First-principles data

LaLuO3 (R3c) was studied in r2SCAN, where its energy of formation equals -3.76 eV/atom.
V2TaFeO8 (P2/m, no. 10) was studied in r²SCAN+U (remark: the magnetic order is undecided), where its net moment equals 0.25 μB/atom.
ReBaO4Br (Pmn21, no. 31) was studied in HSE06, where its calculated band gap equals 3.83 eV.
orthorhombic perovskite OsSrO3 was studied in r2SCAN, where its spin polarisation of a current along its best direction equals 0.0 %, its largest altermagnetic splitting equals 0.00 eV, its mean altermagnetic splitting equals 0.000 eV and its lead of the best altermagnetic order over the best other equals -42.9 meV per magnetic atom.
Within r2SCAN, NiMoP2 (P63/mmc, no. 194) is found to have a density of 6.72 g/cm³, an energy above competing phases of -31 meV/atom, a cohesive energy of 4.89 eV/atom and a states at Fermi level of 0.26 per eV per atom.
NiNaF4 (P312, no. 149) was studied in r²SCAN+U, where its volume equals 12.5 Å³/atom.
Within r²SCAN+rVV10, RhMnO3 (R-3, no. 148) is found to have a largest atomic moment of 3.47 μB, a magnetisation of 0.90 T, a size of the spin polarisation at Fermi level of 100 % and a lead of parallel spins over the best other order of 42.6 meV per magnetic atom.
Bi2Ge2Te5 (P3m1, no. 156) was studied in r²SCAN+D4, where its volume equals 31.7 Å³/atom.
Experimentally, GaZr2 (I4/mcm) has a volume of 20.39 Å³/atom (diffraction). GaZr2 (I4/mcm, no. 140) was studied in r2SCAN, where its volume equals 20.3 Å³/atom.
Within PBE, HfSi2N4 (I-4) is found to have a calculated band gap of 2.90 eV.
AuF5 (C2/c) was studied in r²SCAN+rVV10 (remark: the magnetic order is undecided), where its net moment equals 0.09 μB/atom.
Within r²SCAN+rVV10, Pd3Ni2Na2S6 (Immm, no. 71) is found to have a net moment of 0.00 μB/atom.
Within HSE06, Hg4CsCl5 (P4/nmm, no. 129) is found to have a calculated band gap of 2.46 eV.
LiAuCl2 (P42/mcm) was studied in HSE06, where its calculated least direct gap equals 3.81 eV.
Tm2O2S (P-3m1, no. 164) was studied in PBE, where its bulk modulus equals 126 GPa.
Within r2SCAN, In2Ni3S2 shandite is found to have a volume of 16.1 Å³/atom.
CdTlF3 (I4/mcm, no. 140) was studied in PBE, where its energy of formation equals -2.02 eV/atom.
Within HSE06, KIO4 (I41/a, no. 88) is found to have a calculated band gap of 4.21 eV.
Within PBEsol+U+V, FeLiO2 (P41212, no. 92) (element: Fe) is found to have a mean U by linear response of 6.03 eV, a mean V to the ligands by linear response of 1.37 eV and a d share of the valence-band top by PBEsol+U+V of 14 %.
AuCsTe2 (P4/mbm, no. 127) was studied in r²SCAN+rVV10, where its energy of formation equals -0.63 eV/atom.
Within PBEsol+DMFT at 600 K with a fixed double counting, paramagnetic, VCrAs2 (Pnnm) (double counting: fixed, kelvin: 600) is found to have a paramagnet's gap by DMFT of 0.0 eV, a lasting local moment by DMFT of 2.7 μB and an instantaneous local moment by DMFT of 3.14 μB.
Within r2SCAN, Re2Hf (Fd-3m, no. 227) is found to have a bulk modulus of 273 GPa.
monoclinic fergusonite NbLuO4 was studied in DD-r²SCANH with spin-orbit coupling, where its calculated band gap equals 6.01 eV.
Within r2SCAN, Li3Ni4MnO8 (C2/m) is found to have a volume of 8.6 Å³/atom.
Sc2AgKSe4 (Imma, no. 74) was studied in r2SCAN, where its energy of formation equals -1.51 eV/atom.
Within r2SCAN, Ir3FeLu2 (P63/mmc, no. 194) is found to have a calculated band gap of 0.00 eV.
When Si (Fd-3m) is measured, the volume is 20.02 Å³/atom (300 K, diffraction). Within PBEsol, Si (P2/m, no. 10) is found to have a volume of 22.3 Å³/atom.
When Zn0.5Fe2.5O4 (alloy, spinel, Fd-3m) is measured, the saturation moment per atom is 0.829 μB. Within r²SCAN+U, Fe5ZnO8 (F-43m, no. 216) is found to have a largest atomic moment of 4.01 μB, a magnetisation of 1.23 T and a lead of parallel spins over the best other order of -65 meV per magnetic atom.
Ba4CoFe3O11 (P4/mmm) was studied in r2SCAN, where its volume equals 13.1 Å³/atom.
Within optB86b-vdW, KSbSe2 (C2/c, no. 15) is found to have a density of 4.11 g/cm³ and an energy above competing phases of 8 meV/atom.
As measured, Ag0.5In1.5Te2.5 (alloy) has a smallest direct gap of 0.97 eV (298 K). Within HSE06, AgIn3Te5 (P1) is found to have a calculated least direct gap of 1.29 eV, a density of 5.67 g/cm³ and an energy above competing phases of 1 meV/atom.
Within HSE06, AlLiF4 (F-43m, no. 216) is found to have a volume of 22.6 Å³/atom.